Simulation summary

Compound	Space group	System	Method	Remark	Result	measured
gamma-TeO2	P212121	(100) surface, 4.3 Å film	SG4	doubtful: it includes the strain energy of another functional's geometry	surface energy σ 0.1 J/m²	-
ScSe2	-	ultrathin sheet	hybrid DFT (HSE06)	-	lattice parameter a 3.876 Å; b 7.112 Å; thickness d from the bottommost to the topmost atom 3.250 Å	-
hexagonal SrAuBi	P-6m2, No. 187	(11-20) surface plane, 14.3 Å film	HLE17	-	electron work function 4.0 eV	-
MgCdZnSe3	Cm	Hg substituting for Zn, 1 in 6	HISS	-	computed widest DOS gap near the Fermi level EF 2.627 eV; computed E_gap (HOMO-LUMO) 2.627 eV	-
tetragonal Y4SiSe3	I4/mmm, No. 139	(100) surface plane, 5.7 Å film	r2SCAN+SOC	doubtful: it includes the strain energy of another functional's geometry	surface energy σ 0.7 J/m²	-
B2 PdCu	-	Re replacing Cu (Re_{Cu}), 1 in 16	DFT (r2SCAN)	-	ΔE_sub 1.2 eV	-
monoclinic Y4CoPd	C2/c, No. 15	-	mBEEF	doubtful: it includes the strain energy of another functional's geometry	E_f -0.4 eV atom⁻¹	-
tetragonal Ba2HfO4	I4/mmm, No. 139	-	PBE0@PBE	-	computed lowest direct band-gap energy E_dir 5.947 eV	-
tetragonal VNbO4	P-421m, No. 113	(100) surface plane, 7.0 Å film	DFT (PBEsol)	-	electron work function 5.2 eV	-
tetragonal La2Ru2GeSi	P4mm, No. 99	-	DFT (PBEsol)	-	C33 91.19 GPa; C44 20.49 GPa; isotropic Poisson ratio (VRH) 0.284; longitudinal wave speed cL in a polycrystal 4.171 km/s; polycrystalline transverse sound velocity 2.292 km/s; Debye temperature from elastic constants 275.3 K	-
tetragonal Hf2Pt9In	P4/mmm, No. 123	-	OFR2	-	near-Fermi-level density of states (DOS, window half-width ≈ 0.4 eV) 0.408 states/eV per atom	-
tetragonal Cs2TlCl5	I4mm, No. 107	-	PET-OMAD-S+D3(BJ) (machine-learned potential)	-	cell volume per atom 33 Å³/atom	Cs2TlCl5 (Pnma): volume 32.49 Å³/atom (diffraction)